Calculated properties

Compound & Symmetry & Method & Result & experiment \\
\hline
lithium manganese copper phosphide (Li2MnCuP2) & I-42d & r2SCAN & site magnetic moment (max.) 3.83 Bohr magnetons; magnetization 0.52 T; spin polarization ratio at the Fermi energy (absolute value) 100 %; min(E_non-FM) − EFM 81.4 meV per magnetic atom & - \\
NaMn(CO3)2 & P-1 & r2SCAN+U & site magnetic moment (max.) 3.43 Bohr magnetons; magnetization 0.00 T; min(E_non-FM) − EFM -8 meV per magnetic atom & - \\
Sr3P2S8 & R-3m & r2SCAN+rVV10 & computed band gap 1.77 eV & - \\
LiBF4 & P3_121 & r2SCAN & K0 11 GPa & - \\
spinel FeV2O4 & - & r2SCAN+U & site magnetic moment (max.) 3.32 Bohr magnetons; magnetization 0.00 T & saturation moment per atom = 0.279 μB (spinel) \\
barium gold oxide (BaAu2O4) & Fmmm & r2SCAN & V/N 17.6 Å3/atom & BaAu2O4 (I41/a): volume = 15.14 Å³/atom (diffraction) \\
sodium copper beryllium phosphide (Na2CuBe3P3) & P6_3mc & r2SCAN+rVV10 & G-modulus 42 GPa; elastic modulus (E) 104 GPa & - \\
NaVO2 & P63/mmc & r2SCAN & site magnetic moment (max.) 1.46 Bohr magnetons; magnetization 0.00 T; min(E_non-FM) − EFM -51 meV per magnetic atom & NaVO2 (C2/m): ordered moment = 0.98 μB (powder, for V) \\